Calculated properties

r2SCAN run on potassium lithium zirconium oxide KLiZrO3 in Cmcm, No. 63 finished: field gradient Vzz (K) = 3.27 ×10²¹ V/m², field gradient's asymmetry (K) = 0.32, quadrupole coupling size (K) = 4.77 MHz, highest NQR line (K) = 2.42 MHz, field gradient Vzz (Li) = -0.125 ×10²¹ V/m², field gradient's asymmetry (Li) = 0.64
r²SCAN+rVV10 run on Sr2Y2Bi2P in I4/mmm finished: computed band gap with spin-orbit coupling = 0.00 eV
r²SCAN+rVV10 run on Ba2YMg2Bi4 intermetallic in C2/m, No. 12 finished: colour CIELAB (L*) = 71, colour CIELAB (a*) = 1, colour CIELAB (b*) = -4, colour CIELAB (C*) = 4
r²SCAN+rVV10 run on cesium beryllium iodide CsBeI3 in C2/m, No. 12 finished: quadrupole coupling size (Be) = 0.213 MHz, highest NQR line (Be) = 0.116 MHz
r2SCAN run on SrCdSn intermetallic in P63mc, No. 186 finished: states at Fermi level with spin-orbit coupling = 0.06 per eV per atom
r2SCAN run on V2PdGa intermetallic in P4/mmm, No. 123 finished: energy of formation = -0.36 eV per atom
r²SCAN+U run on AgNiO(AsO4) in P-1, No. 2 finished: bulk over shear modulus = 1.75, longitudinal sound speed = 4.90 km/s, transverse sound speed = 2.79 km/s, mean sound speed = 3.10 km/s, Debye temperature = 403 K, minimum lattice thermal conductivity = 1.1 W/(m K)
r²SCAN+rVV10 run on Ruddlesden-Popper Rb2CdCl4 finished: shear modulus = 9.4 GPa, Young's modulus = 25.2 GPa, Poisson ratio = 0.33, density = 3.28 g/cm³, hydrostatic bulk modulus = 25.1 GPa, universal anisotropy index = 1.7
r2SCAN run on Cs2PtF6 in P-3m1 finished: bulk modulus = 25 GPa
r2SCAN run on strontium iridium fluoride SrIrF6 in P-1, No. 2 finished: elastic constant (C44) = 33.9 GPa, elastic constant (C55) = 28.8 GPa, elastic constant (C66) = 31.3 GPa, elastic constant (C14) = 4.9 GPa, elastic constant (C15) = 3.7 GPa, elastic constant (C16) = 4.0 GPa
r2SCAN run on strontium palladium silicide Sr2Pd3Si2 in C2/m, No. 12 finished: width of hyperbolic range = 0.14 eV, mean interband ε2 from 800 to 2500 nm = 29
r2SCAN run on strontium magnesium titanium oxide Sr4MgTi3O12 in Im-3m, No. 229 finished: volume = 12.2 Å³ per atom
r²SCAN+U run on K2CoF5 in Pmmm finished: electrons per atom (filled shells, K 3p) = 6.0, band centre from the valence band top (filled shells, K 3p) = -10.47 eV, electrons per atom (filled shells, Co 3d) = 6.6, band centre from the valence band top (filled shells, Co 3d) = -4.40 eV, electrons per atom (filled shells, F 2p) = 5.7, band centre from the valence band top (filled shells, F 2p) = -2.15 eV
r2SCAN run on monoclinic Na4P4O12·4H2O in P21/c, No. 14 finished: volume = 11.3 Å³ per atom [lab value: volume 10.51 Å³/atom (diffraction)]
r2SCAN run on Yb2Sn intermetallic in P63/mmc, No. 194 finished: absorption of a small sphere in water (400 to 700 nm) = 16 μm²/μm³, absorption of a small sphere in water (700 to 1350 nm) = 6.0 μm²/μm³
r2SCAN run on Ti4Rh7Si6 in Im-3m finished: nearest neighbours (Rh–Si) = 2.43 Å, nearest neighbours (Ti–Rh) = 2.77 Å